Computed values

compound & space group & case & functional & remark & result & expt. \\
\hline
fluorite-type AuGa$_{2}$ & - & - & DFT-PBEsol & - & volume per atom 18.8 Å3/atom & volume = 18.57 Å³/atom (diffraction) \\
Ba$_{2}$LaO$_{6}$Ta & R$\bar{3}$, rhombohedral & under an applied pressure of 4 GPa & DFT-PBE & - & cell parameter a 6.142 Å; cell length c 14.72 Å; density 7.154 g/cm3; average distance from each atom to its closest neighbor 2.181 Å; distance from oxygen to the closest atom in its first coordination shell 2.007 Å; first-shell O bond distance (max.) 2.007 Å & - \\
Se$_{3}$TaTeW & P3m1, trigonal & uniaxial strain ε = -2.4% along [11$\bar{2}$0] & PBE+D3(BJ) & - & DOS within ~0.2 eV of E$_{F}$ 0.687 states/eV per atom; elastic strain energy 3.955 meV atom⁻¹; stress along the uniaxial loading direction (positive for tension) -1.663 GPa & - \\
PtGe & P213 & - & DFT-PBEsol & - & density 13.84 g/cm3; average distance from each atom to its closest neighbor 2.562 Å; cell parameter a 5.046 Å; avg. NN distance at the Pt site (13 neighbors) 2.943 Å & - \\
RuCoNiSi6 & Imm2 & - & DFT (LDA) & - & volume per atom 13.2 Å3/atom & - \\
NbS$_{4}$Se$_{4}$TaZr$_{2}$ & - & two-dimensional crystal, biaxial strain ε$_{∥}$ = +1.5% & rev-vdW-DF2 & doubtful & DOS within ~0.2 eV of E$_{F}$ 0.549 states/eV per atom & - \\
rock-salt HfC & Fm-3m & at 20 GPa & DFT-PBEsol & - & volume per atom 11.4 Å3/atom & - \\
cinnabar-type CdTe & P3121 & -0.75% biaxial strain in the (0001) plane & PBE+D3(BJ) & - & elastic strain energy 0.485 meV atom⁻¹; direction-averaged in-plane stress σ$_{ip}$ (positive for tension) -0.351 GPa & - \\
Zr3Co3Ge2Si & P-6 & - & SevenNet-l3i5 (machine-learned potential) & - & Hill-averaged shear modulus G$_{H}$ 57.60 GPa; isotropic Young's modulus in the Voigt–Reuss–Hill (VRH) scheme 154.3 GPa; C$_{11}$ 216.2 GPa; C$_{12}$ 113.2 GPa; C$_{13}$ 139.9 GPa; C$_{33}$ 231.2 GPa & - \\
Co$_{12}$Nb$_{3}$Ta & P4/mmm, tetragonal & - & PET-OMat-S (machine-learned potential) & without LO-TO splitting & highest-frequency Γ mode without LO–TO splitting 248 cm-1 & - \\
CrSnTe$_{3}$ & R$\bar{3}$, rhombohedral & - & TASK & - & magnetic moment per atom 0.60 μB/atom & - \\
CoLuMnO$_{4}$ & R3m, rhombohedral & - & DFT-PBE & - & largest on-site spin moment 3.623 μ_B & - \\
cubic CaO$_{3}$Zr & - & - & DFT-PBEsol & - & E$_{f}$ -3.23 eV atom⁻¹ & CaO3Zr (Pnma): formation enthalpy = -1765.2 kJ/mol (298 K) \\
monoclinic In$_2$AlGaN$_4$ & Cm, no. 8 & +0.5% biaxial strain parallel to (100) & GFN1-xTB (tight binding) & - & elastic strain energy 0.379 meV atom⁻¹; direction-averaged in-plane stress σ$_{ip}$ (positive for tension) 0.802 GPa & - \\
Ga3Al4PAs6 & Cm & +2% biaxial strain in the (100) plane & DFT-PBE & - & elastic strain energy 8.160 meV atom⁻¹; direction-averaged in-plane stress σ$_{ip}$ (positive for tension) 2.793 GPa & - \\
GaSe & - & two-dimensional crystal & DFT-PBEsol & - & average in-plane Young's modulus of the sheet 70.99 N/m & - \\